alpha-magnesium orthosilicate; r²SCAN; maximum first-shell Mg–neighbour separation r$_{max}$: 2.201 Å
ordered Ta$_{0.5}$Nb$_{0.5}$WMo (space group Amm2, orthorhombic); PBEsol; volume: 16 Å³/atom
ordered Sn$_{0.5}$Ge$_{2.5}$N$_{4}$ (space group R$\bar{3}$m, rhombohedral); HSE06@PBE; calculated energy gap: 2.8 eV
PbSc2B2O7 (space group R32), +2% uniaxial strain along [0001], other dimensions held; r²SCAN; strain energy E$_{s}$: 1.954 meV per atom; uniaxial stress (+ tensile, − compressive): 2.214 GPa
HfZr2N3 (space group P2/m); PBE; volume: 12 Å³/atom
In3GaSe3S, sheet, +1.2% biaxial strain in its plane; revPBE+D3(BJ) (remark: doubtful); directional harmonic mean hole mass ⟨1/m$_{h}$*⟩⁻¹: 5.193 m_e
ordered In$_{0.75}$Ga$_{0.25}$Se, atomically thin sheet, strained +4% along both in-plane axes; PBEsol; average distance from each atom to its closest neighbor: 2.606 Å; separation of the outermost nuclei along the surface normal: 5.157 Å; minimum first-shell distance around Ga: 2.505 Å; maximum first-shell Ga–neighbour separation r$_{max}$: 2.631 Å
MoHfO4 (space group Cmmm), at 8 GPa; PW91; volume: 12 Å³/atom
β-gallium oxide (space group C2/m, monoclinic), (100)-plane biaxial strain: +2%; PBE+D3(BJ); calculated energy gap: 2.1 eV [measured: unstrained Ga2O3 (monoclinic, C2/m): band gap = 4.9 eV]
MgGeNBi (space group P3m1, trigonal); PBE (remark: without LO-TO splitting); highest-frequency Γ mode without LO–TO splitting: 581 cm^-1
MgHg3S3Se (space group Pm); HSE06@PBE; calculated min. direct gap: 0.817 eV
Nb4AsP3 (space group Cc), Cc order with 50% unlike pairs; PBE; calculated energy gap: 0.0 eV
Ga$_{2}$InBSb$_{4}$ (space group P3m1, trigonal); PET-OMat-S (machine-learned potential); Voigt–Reuss–Hill shear modulus: 13.38 GPa; VRH Young's modulus: 36.69 GPa; elastic tensor component C$_{11}$: 74.62 GPa; elastic tensor component C$_{12}$: 32.24 GPa; elastic tensor component C$_{13}$: 27.26 GPa; elastic tensor component C$_{33}$: 108.7 GPa
Ni$_{6}$FeMn (space group Fm$\bar{3}$m, cubic); PBEsol; volume: 11 Å³/atom
TaCrS$_{4}$ (space group Cmmm, orthorhombic), under uniaxial strain of +1.5% in the [010] direction; PBEsol; maximum first-shell Cr–neighbour separation r$_{max}$: 2.414 Å; average transverse strain: -0.212 %
ordered GaP$_{0.5}$As$_{0.5}$ (space group P3m1, trigonal); HSE06@PBE; calculated energy gap: 1.5 eV [measured: GaP0.5As0.5 (alloy, F-43m): band gap = 2.0 eV (300 K)]
ordered Si$_{0.5}$Ge$_{0.5}$ (space group P2$_{1}$/m, monoclinic), (001)-plane biaxial strain: +2.4%; GFN1-xTB (tight binding); lowest q = 0 optical phonon frequency ν$_{opt}$ (minus sign if imaginary): 71.19 cm^-1
InAg$_{2}$Sb (space group Pmma, orthorhombic); PBE; formation energy from the elements: 0.0 eV per atom
ordered CaSn$_{0.5}$Ge$_{0.5}$F$_{4}$ (space group P4mm, tetragonal), at p = 1 GPa; HSE06; calculated min. direct gap: 4.719 eV
GeBi4Te7 (space group P-3m1), +1% biaxial strain in the (0001) plane; vdW-DF-cx; m$_{e}$*: 0.11 m_e [measured: GeBi4Te7 (P-3m1): electron mass = 0.27 m_e (298 K, conductivity mass, strongly degenerate n-type, plasma-edge reflectivity)]
BaPbHf2O6 (space group Pmm2); PBEsol; lowest q = 0 optical phonon frequency ν$_{opt}$ (minus sign if imaginary): 35.28 cm^-1; average ε$_{∞}$: 5.329; directionally averaged long-wavelength refractive index: 2.309
ytterbium telluride (YbTe) (space group Fm$\bar{3}$m, cubic); PET-OMat-S (machine-learned potential) (remark: without LO-TO splitting); highest-frequency Γ mode without LO–TO splitting: 146 cm^-1 [measured: zone-centre TO phonon = 98 cm⁻¹ (IR)]
ordered Ta$_{0.5}$Nb$_{0.5}$As (space group Imm2, orthorhombic), (001)-plane biaxial strain: +1%; PET-OMat-S (machine-learned potential); volume: 18 Å³/atom
ordered Ga$_{0.25}$Sc$_{0.75}$N (space group Pmm2, orthorhombic), at p = 8 GPa; PBE; maximum first-shell Sc–neighbour separation r$_{max}$: 2.227 Å; dilatation ΔV/V: -4.471 %